Calculations on AlGa3In2Sb6 in P3m1, No. 156 with SevenNet-l3i5 (machine-learned potential) (remark: without LO-TO splitting) yield a top zone-centre optical mode of 253 1/cm.

With PET-OMat-S (machine-learned potential), we obtain for CoFeO2 in R-3m, No. 166 (remark: doubtful: it relaxed to a cell whose proportions differ from the given one's by over 8%) an average volume per atom of 10.2 Å^3/atom.

Calculations on Sn2InCsO6 in P4/mmm, No. 123 with SevenNet-l3i5 (machine-learned potential) (remark: without LO-TO splitting) yield a top zone-centre optical mode of 801 1/cm.

Calculations on a 2D sheet of Sn2CO2 (biaxial strain ε_∥ = +6%) with r2SCAN yield an EA of 5.87 eV.

Calculations on Ga3ScO6 in R-3, No. 148 (fixed ScIn3O6 cell) with PBE yield a CBM effective mass of 0.28 m_e.

Calculations on In2Sc3BN6 in P3m1, No. 156 with PET-OMAD-S (machine-learned potential) yield an E_f of -0.70 eV atom⁻¹.

With SCAN, we obtain for BiRuY in F-43m, No. 216 an average volume per atom of 24.0 Å^3/atom.

Calculations on a sheet of InS (+3.2% uniaxial strain in its plane, at right angles to a shortest lattice vector) with r2SCAN (remark: doubtful) yield a hole effective mass (harmonic mean over directions) of 2.835 m_e.

With optB88-vdW, we obtain for GaInNSb in R3m, No. 160 an average volume per atom of 22.9 Å^3/atom.

Calculations on zirconia (ZrO2) in P42/nmc, No. 137 with RPBE yield a calculated band gap E_g of 4.09 eV. Measurements on it find a band gap of 5.8 eV (tetragonal).

With PBEsol, we obtain for Sn3Cu2Ag10Sb in Pm, No. 6 (-0.8% strain applied along the [010] axis) an average volume per atom of 17.6 Å^3/atom.

Calculations on a 2D sheet of antimony trisulfide (Sb2S3) (biaxial strain ε_∥ = +0.5%) with SCAN yield an EA of 5.19 eV.

With PBE+D3(BJ), we obtain for Re2Mo2S5Se3 in Pm, No. 6 (+1.6% strain applied along the [010] axis) a total energy per atom referenced to zero strain of 2.047 meV atom⁻¹ and a σ_uniaxial (tensile > 0) of 2.109 GPa.

With EAM (force field), we obtain for Al4Cu15 in P4/mmm, No. 123 (under biaxial strain of +3% in the (001) plane) a total energy per atom referenced to zero strain of 7.184 meV atom⁻¹ and an average in-plane stress (tensile positive) of 3.024 GPa.

With PBE+U, we obtain for Al2Re3Gd2B4 in C2/c, No. 15 an average volume per atom of 14.3 Å^3/atom.

Calculations on a sheet of As2Se3 with revPBE+D3 yield an ionization energy of 5.20 eV.

Calculations on Hf4TiS2Se8 in P3m1 with optB86b-vdW yield a density of states within about 0.4 eV of the Fermi energy of 0.148 states/eV per atom.

With PBE, we obtain for SmPd2Ga2 in I4/mmm (-1.6% uniaxial strain along [100]) a density of states within about 0.2 eV of the Fermi energy of 1.969 states/eV per atom, an electron spin polarization in an energy window around E_F of 69.35 %, a highest spin moment of any atom of 5.450 μ_B, a total energy per atom referenced to zero strain of 0.459 meV atom⁻¹ and a σ_uniaxial (tensile > 0) of -0.412 GPa.

Calculations on Co2GeSi in P21/m with SevenNet-0 (machine-learned potential) yield an E_f of -0.40 eV atom⁻¹.

Calculations on ZnCdSeTe in R3m, No. 160 with MACE-MPA-0 (machine-learned potential) yield an E_f of -0.58 eV atom⁻¹.

Calculations on CoRh6Mn in P-6m2, No. 187 (-2.4% strain applied along the [1-100] axis) with PBE yield a magnetic moment per atom of 0.04 μB per atom.

Calculations on SbBN2 in P-6m2, No. 187 with rev-vdW-DF2 yield an E_f of 1.69 eV atom⁻¹.

Calculations on zinc-blende GaP in F-43m (+1.5% shear strain between [110] and [001]) with PBE+D3(BJ) yield a frequency of the lowest Γ-point optical mode (negative values denote imaginary frequencies) of 356.8 1/cm.

Calculations on selenium (Se) in P3121, No. 152 (under biaxial strain of +3% in the (0001) plane) with PBE+D3(BJ) yield a frequency of the lowest Γ-point optical mode (negative values denote imaginary frequencies) of 117.2 1/cm.

With LDA, we obtain for Ga2AlN3 in P3m1 (+1.5% uniaxial strain along [11-20]) an average strain perpendicular to the loading direction of -0.387 %.

With PBEsol, we obtain for Zn2SeTe in P2, No. 3 a bulk modulus B of 62 GPa.

With PBE, we obtain for AlZrB4 in Pmmm, No. 47 (under biaxial strain of -1% in the (001) plane) a unit-cell parameter a of 3.081 Å, a lattice parameter b of 3.389 Å, a c-axis length of 5.343 Å, a crystal density of 4.805 g cm⁻³, a nearest-neighbor distance averaged over all atoms of 1.983 Å and a minimum first-shell coordination distance d_min of Zr of 2.472 Å.

With PBE, we obtain for C1b MnNiSb (+2.4% strain applied along the [001] axis) a density of states within about 0.2 eV of the Fermi energy of 0.258 states/eV per atom, a mean Fermi velocity ⟨v_F⟩ of 7.758 10⁵ m/s, an electron spin polarization in an energy window around E_F of 92.26 %, a highest spin moment of any atom of 3.695 μ_B, a total energy per atom referenced to zero strain of 3.192 meV atom⁻¹ and a σ_uniaxial (tensile > 0) of 2.527 GPa. Experiment gives unstrained MnNiSb (F-43m) an ordered moment of 3.79 μB (for Mn, 15 K, polarized neutron scattering).

Calculations on GaInO3 in Cm, No. 8 (uniaxially strained by -3.6% along [010], zero transverse strain) with r2SCAN yield a CBM effective mass of 0.22 m_e.

Calculations on Ge5C3 in Cm (+3% biaxial strain in the (001) plane) with PET-MAD-S 1.6 (machine-learned potential) yield an average volume per atom of 15.1 Å^3/atom.

Calculations on AlSc3N in Pm-3m, No. 221 (fixed Sc3InN cell) with PBE yield a density of states within about 0.2 eV of the Fermi energy of 0.462 states/eV per atom.

Calculations on TiFeLa2O6 in P4/mmm, No. 123 (under 3 GPa pressure) with MACE-MPA-0 (machine-learned potential) yield an average volume per atom of 12.2 Å^3/atom.